ordered Ba0.5Sr0.5As in P212121 / PBE / calculated density 4.40 g/cm³ / formation energy ΔEcp relative to the most competing phases 61 meV per atom / atomization energy per atom 3.38 eV/atom
ordered Cs0.5K0.5Bi2 in P63mc / r2SCAN / net magnetization 0.0 μB/atom
Cs2AlClF4 in I4/mcm / r2SCAN / net magnetization 0.0 μB/atom
MnCo7 in R-3m / r2SCAN / maximum on-site magnetic moment 3.32 Bohr magnetons / volume magnetization μ0M 2.09 T / unsigned degree of spin polarisation at EF 68 % / energetic preference for ferromagnetism over the lowest-lying alternative ordering 51 meV per magnetic atom
U2O5 (uranium(V) oxide) in Pbam / r²SCAN+rVV10 / net magnetization 0.0 μB/atom
TaFeP in Pnma / PBEsol / calculated bandgap energy 0.0 eV
ordered HoOBr0.6Cl0.4 in C2/m / r²SCAN+rVV10 (remark: 4f moments left out) / net magnetization 0.0 μB/atom
LiCrMo2O8 in P2 / r²SCAN+U / calculated Eg^dir 2.23 eV
NiMn2Cl6 in P-1 / PBE / formation energy per atom -0.9 eV/atom
PdS2Cl6 in C2/m / HSE06 / calculated Eg^dir 2.41 eV
CsTiF4 in P4/mmm / HSE06 / formation energy per atom -3.5 eV/atom
BaHfS3 in Pnma / r2SCAN / calculated density 5.55 g/cm³ / formation energy ΔEcp relative to the most competing phases -23 meV per atom / atomization energy per atom 5.59 eV/atom
SrTi2O2F4 in I4/mmm / PBEsol+Gutzwiller / m*/m_band (Gutzwiller approximation) 1.11 / Sommerfeld coefficient γ per formula unit in the Gutzwiller approximation 9.4 mJ/(mol K²) / single-component local moment m_rms of the most magnetic site within the Gutzwiller approximation (GA) 1.28 Bohr magnetons
EuNbVB6 in P6mm / r2SCAN / maximum on-site magnetic moment 6.55 Bohr magnetons / volume magnetization μ0M 0.00 T / unsigned degree of spin polarisation at EF 0.0 % / energetic preference for ferromagnetism over the lowest-lying alternative ordering -19 meV per magnetic atom
Mg3Cr2ReO8 in P-4m2 / r2SCAN / calculated density 5.78 g/cm³ / formation energy ΔEcp relative to the most competing phases 263 meV per atom / atomization energy per atom 5.28 eV/atom
Re3Os4Pd in P-6m2, no spin / r2SCAN / formation energy per atom 0.0 eV/atom
BaMn2S3 in Cmcm / r2SCAN / calculated density 4.00 g/cm³ / formation energy ΔEcp relative to the most competing phases 49 meV per atom / atomization energy per atom 4.42 eV/atom
CsTaVO5 in C2/m / r2SCAN / cell volume per atom 15 Å3/atom
ReMnSi in P-62m / r2SCAN / maximum on-site magnetic moment 3.37 Bohr magnetons / volume magnetization μ0M 0.00 T / unsigned degree of spin polarisation at EF 0.0 % / energetic preference for ferromagnetism over the lowest-lying alternative ordering -55 meV per magnetic atom
Cs2PbSnI6 in Fm-3m / HSEsol / calculated Eg^dir 1.06 eV / calculated density 4.69 g/cm³; vs experimental value: CsPb0.5Sn0.5I3 (alloy, Pnma): band gap 1.34 eV (film, optical absorption)
ZnBe3ReN5 in P21 / r²SCAN+rVV10 / cell volume per atom 9 Å3/atom
2H-LiNbSe2 / r2SCAN / calculated density 5.87 g/cm³ / formation energy ΔEcp relative to the most competing phases -28 meV per atom / atomization energy per atom 4.51 eV/atom
Cs7Co2O6(O2)2 in Fmmm / HSE06 / electronic band gap at the HSE06 level 2.41 eV
LiLaTi2O6 in R32 / HSE06 / net magnetization 0.0 μB/atom